Simulation summary

We ran r2SCAN meta-GGA on Pb6SiO8 [F-43m] and found that its mean atomic volume is 20 A^3/atom.

When SrAu3Ni2 [P6/mmm] is calculated with r2SCAN+rVV10, the magnetization M is 0.1 μB/atom.

When tetragonal K₃CuS₂ [I4₁/amd] is calculated with r2SCAN meta-GGA (remark: doubtful), the hole effective mass (harmonic mean over directions) is 2.772 m₀.

When monoclinic La₄Li₄SiGe₃ [C2] is calculated with DFT (PBEsol), the lowest Γ-point phonon frequency excluding acoustic modes (imaginary reported as negative) is 19.05 cm⁻¹.

We ran DFT (PBEsol) on ZrNi4Zn2Ge [P4/mmm] and found that its lowest Γ-point phonon frequency excluding acoustic modes (imaginary reported as negative) is 63.56 cm⁻¹.

We ran HSE06 hybrid DFT on monoclinic Ca₄SbBr₅ [C2/m] (+1.5% uniaxial strain along [010]) and found that its calculated lowest direct bandgap is 2.319 eV, its hole effective mass (harmonic mean over directions) is 0.590 m₀, its E_strain is 0.960 meV per atom and its longitudinal stress in uniaxial tension (+) or compression (−) is 0.592 GPa.

When cubic Hf₃TaN [Pm3̄m] is calculated with PET-OMat-S (machine-learned potential), the lowest Γ-point phonon frequency excluding acoustic modes (imaginary reported as negative) is 118.8 cm⁻¹.

When monoclinic C₈H₄N₂Se₂ [P2₁/c] (at 1.5 GPa) is calculated with HSE06+D3 (remark: doubtful: two programs disagree under rVV10), the b-axis lattice constant is 15.79 angstrom.

When tetragonal NaLiWO₄ [I4̄] is calculated with evGW0@r2SCAN, the calculated band gap Eg is 7.8 eV.

When trigonal CoAuCu₄Sn₆ [P3̄m1] is calculated with SevenNet-l3i5 (machine-learned potential), the mean atomic volume is 19 A^3/atom.

When LiCd2InSe4 [I-42m] (-1.5% biaxial strain in the (001) plane) is calculated with r2SCAN meta-GGA, the average electron effective mass is 0.17 m₀.

When LaScNb2Si2 [Ima2] is calculated with HSE06 hybrid DFT, the mean atomic volume is 21 A^3/atom.

When tetragonal Zr₂FeIn [P4/mmm] is calculated with AM05, the magnetization M is 0.2 μB/atom.

We ran r2SCAN meta-GGA on Au2CdGeS4 [Pmn21] (-1.6% biaxial strain in the (100) plane) and found that its mean atomic volume is 23 A^3/atom.

When PbVF6 [R-3m] is calculated with SevenNet-l3i5 (machine-learned potential) (remark: without LO-TO splitting), the top zone-centre optical mode is 575 cm⁻¹.

When orthorhombic Ge₅Si₄C [Imm2] (+1% biaxial strain in the (001) plane) is calculated with BEEF-vdW, the electronic density of states near the Fermi level (within about 0.2 eV) is 0.072 states/eV per atom.

When rhombohedral La₂PdZnO₆ [R3̄] is calculated with MACE-MPA-0 (machine-learned potential) (remark: without LO-TO splitting), the top zone-centre optical mode is 548 cm⁻¹.

We ran r2SCAN meta-GGA on monoclinic LaPtAl [C2/m] (on the lattice of LaNiAl) and found that its θD from the mean sound velocity is 249.0 K.

We ran DFT (PBEsol) on CaVO2 [C2/m] and found that its magnetization M is 0.0 μB/atom.

We ran PET-MAD-S 1.6 (machine-learned potential) on triclinic ordered Hf₂.₅Zr₀.₅Se₄ [P1] (-0.5% uniaxial strain along [001]) and found that its E_strain is 0.208 meV per atom and its longitudinal stress in uniaxial tension (+) or compression (−) is -0.637 GPa.

When brownmillerite-type Sr₂In₂O₅ is calculated with MN12-SX, the calculated band gap Eg is 1.7 eV.

We ran DFT (PBEsol) on Ba3Sr5Ti8O24 [P4/mmm] (+3% biaxial strain in the (110) plane) (remark: doubtful: the cell may not be fully relaxed) and found that its E_strain is 23.03 meV per atom and its average in-plane normal stress (+ tensile, − compressive) is 9.953 GPa.

When rhombohedral SrPdBr₆ [R3̄] (+1% uniaxial strain along [1-100]) is calculated with HSE06 hybrid DFT, the calculated lowest direct bandgap is 1.918 eV.

We ran HSE06+D3(BJ) on monoclinic Mo₄S₆TeSe [Pm] and found that its calculated lowest direct bandgap is 1.415 eV.

When monoclinic La₄AgPdSn₈ [Cm] is calculated with r2SCAN meta-GGA, the E_form is -0.7 eV atom⁻¹.

We ran TASK on orthorhombic PbAl₂ZrO₆ [Amm2] and found that its strong-absorption onset (α = 10 μm⁻¹) is 5.507 eV, its reflectance (589 nm) is 11.42 %, its refractive index at 589 nm is 2.021, its k at 589 nm is 0.000, its refractive index at 193 nm is 2.722 and its k at 193 nm is 0.738.

We ran PET-OMat-S (machine-learned potential) on orthorhombic Sc₆Ru₃Au₂ [Immm] (remark: without LO-TO splitting) and found that its top zone-centre optical mode is 274 cm⁻¹.

When monoclinic BaAgN [C2/c] is calculated with PET-OMat-S (machine-learned potential), the GH is 18.58 GPa, the Young's modulus E in the Hill approximation is 49.21 GPa, the VRH Poisson's ratio is 0.324, the speed of sound (longitudinal, polycrystalline) is 3.424 km s⁻¹, the aggregate shear-wave velocity VS is 1.748 km s⁻¹ and the θD from the mean sound velocity is 203.3 K.

In the lab, CS2 (Cmce) at ambient pressure shows a highest zone-centre phonon of 1530 cm⁻¹ (ATR infrared). When tetragonal CS₂ [P4₂/mnm] (at 1 GPa) is calculated with HSE06+D3 (remark: without LO-TO splitting), the top zone-centre optical mode is 1549 cm⁻¹.

We ran r2SCAN+rVV10 on rhombohedral Mn₆Si [R3̄m] (remark: doubtful: the run may have ended in a false, metastable or unconverged electronic or spin state) and found that its E_form is 0.1 eV atom⁻¹.

We ran r2SCAN meta-GGA on hexagonal ZrO (at 15 GPa) and found that its electronic density of states near the Fermi level (within about 0.2 eV) is 0.024 states/eV per atom.

We ran DFT-LDA on monoclinic Tl₂CuMnCl₆ [C2/m] (spins 120° spiral) and found that its calculated band gap Eg is 0.0 eV.